First-principles data

pyrite-type ruthenium disulphide [Pa-3] was studied in B3LYP, where its cell volume per atom equals 15.5 A^3/atom. Experiment gives it a volume of 14.72 Å³/atom (diffraction).

Within optB86b-vdW, K4Ge(P2S6)2 [C2/c] is found to have a cell volume per atom of 25.2 A^3/atom. As measured, K4Ge(P2S6)2 (C2/c) has a volume of 25.91 Å³/atom (293 K, diffraction).

Within r2SCAN+D3, double perovskite barium magnesium tungstate is found to have a cell volume per atom of 13.2 A^3/atom. Experiment gives it a volume of 13.32 Å³/atom (diffraction).

A15 Nb<sub>3</sub>Au was studied in PBE, where its cell volume per atom equals 17.9 A^3/atom. Experiment gives it a volume of 17.56 Å³/atom (diffraction).